## AuAgCl<sub>6</sub> (P312, no. 149), under 0.5 GPa pressure
PET-MAD-S 1.6+D3(BJ) (machine-learned potential) results
V/N: 22.9 Å³/atom

## Sr<sub>4</sub>Sb<sub>2</sub>Se (I4/mmm, no. 139)
HSE results
V/N: 39.0 Å³/atom

## La<sub>2</sub>Bi<sub>2</sub>In<sub>2</sub>O (I4/mmm, no. 139)
GGA-PBEsol results
V/N: 28.3 Å³/atom

## Sc<sub>3</sub>Al<sub>3</sub>WO<sub>12</sub> (R3, no. 146)
HSE results
V/N: 10.4 Å³/atom

## Hg<sub>2</sub>Tl<sub>4</sub>SeTe (P2/m, no. 10)
GGA-PBEsol results
V/N: 30.4 Å³/atom

## half-Heusler TiPtGe, uniaxial strain ∥ [110]: -0.75%
GGA-PBEsol results
V/N: 17.3 Å³/atom

## ZnSnGePAs (P1), -2% biaxial strain in the (001) plane
r²SCAN results
V/N: 21.3 Å³/atom

## Ti<sub>2</sub>HfVN<sub>4</sub> (R3m, no. 160), (0001) in-plane biaxial strain of -3%
GGA-PBEsol results
V/N: 9.3 Å³/atom

## Fe<sub>3</sub>Al<sub>2</sub>Si<sub>4</sub> (Cmcm, no. 63)
PET-OMat-S (machine-learned potential) results
V/N: 12.5 Å³/atom
expt.: volume = 12.81 Å³/atom (293 K, diffraction)

## InGa<sub>4</sub>P<sub>2</sub>As<sub>3</sub> (Imm2, no. 44), uniaxial strain ∥ [010]: -1%
r²SCAN results
V/N: 22.6 Å³/atom

## SbSe<sub>2</sub> (C2/m, no. 12)
HSE06+D3 results
V/N: 27.5 Å³/atom

## Cu2ZnSiS2Se2 (Fmm2), at 4 GPa
r²SCAN results
V/N: 18.6 Å³/atom

## vanadium ditelluride (VTe<sub>2</sub>) (P6<sub>3</sub>mc, no. 186)
BEEF-vdW results
remark: doubtful
V/N: 27.5 Å³/atom
expt.: VTe2 (C2/m): volume = 24.47 Å³/atom (diffraction)

## ScPd<sub>6</sub>Bi (P4/mmm, no. 123)
GGA-PBEsol results
V/N: 16.0 Å³/atom

## Ru<sub>3</sub>Co<sub>2</sub>Rh<sub>3</sub> (Pmm2, no. 25), under 5 GPa pressure
GGA-PBEsol results
V/N: 12.5 Å³/atom

## BaGa2HfO6 (P4/mmm)
GGA-PBEsol results
V/N: 11.2 Å³/atom

## Bi<sub>3</sub>SbSeTe<sub>5</sub> (R3m, no. 160), under 0.5 GPa pressure
rev-vdW-DF2 results
V/N: 32.7 Å³/atom

## Xe (Im-3m), at 0.5 GPa
HSE06+D3 results
V/N: 60.8 Å³/atom

## YLi<sub>2</sub>Ga<sub>2</sub> (I4/mmm, no. 139)
GGA-PBEsol results
V/N: 18.1 Å³/atom

## Sr<sub>2</sub>HgAsSb (Cmc2<sub>1</sub>, no. 36), (001) in-plane biaxial strain of +0.5%
HSE results
V/N: 31.5 Å³/atom

## D8m pentatungsten trisilicide, (110) in-plane biaxial strain of +1.6%
SevenNet-l3i5 (machine-learned potential) results
V/N: 14.9 Å³/atom

## BaW<sub>7</sub>O<sub>9</sub> (P4/mmm, no. 123)
PET-OMAD-S (machine-learned potential) results
V/N: 11.9 Å³/atom

## Fe<sub>2</sub>PdNi<sub>6</sub> (C2/m, no. 12)
r²SCAN results
V/N: 11.4 Å³/atom

## RhNi2Cu2Al5 (P4mm), -0.5% biaxial strain in the (001) plane
SevenNet-l3i5 (machine-learned potential) results
V/N: 12.8 Å³/atom

## Cs4IrS4 (C2/m), -1.5% uniaxial strain along [100]
GGA-PBEsol results
remark: not the ground state
V/N: 34.3 Å³/atom

## lanthanum disilicate (La<sub>2</sub>Si<sub>2</sub>O<sub>7</sub>) (C2/m, no. 12)
GGA-PBEsol results
V/N: 14.7 Å³/atom
expt.: La2Si2O7 (P-1): volume = 13.17 Å³/atom (diffraction)

## C<sub>4</sub>H<sub>6</sub>N<sub>6</sub>O<sub>3</sub> (C2/c, no. 15), (001) in-plane biaxial strain of -2.4%
rVV10 results
V/N: 9.4 Å³/atom
expt.: unstrained C4H6N6O3 (C2/c): volume = 9.76 Å³/atom (100 K, diffraction)

## HfZr<sub>5</sub>N<sub>6</sub> (P-62m, no. 189)
r²SCAN results
V/N: 13.1 Å³/atom

## Ce<sub>2</sub>Pt<sub>4</sub>ZnSn<sub>3</sub> (P-4m2, no. 115)
GGA-PBEsol results
V/N: 20.9 Å³/atom

## In<sub>2</sub>Ga<sub>3</sub>AsSb<sub>4</sub> (R3m, no. 160)
r²SCAN results
V/N: 30.0 Å³/atom

## C<sub>8</sub>O<sub>4</sub>Se<sub>2</sub> (Pnnm, no. 58)
HSE06+D3 results
remark: doubtful: it relaxed to a cell whose proportions differ from the given one's by over 8%
V/N: 15.8 Å³/atom
expt.: volume = 15.39 Å³/atom (diffraction)

## LaOs<sub>2</sub>Zn<sub>2</sub>C (P4/mmm, no. 123)
PET-OMAD-S (machine-learned potential) results
V/N: 15.6 Å³/atom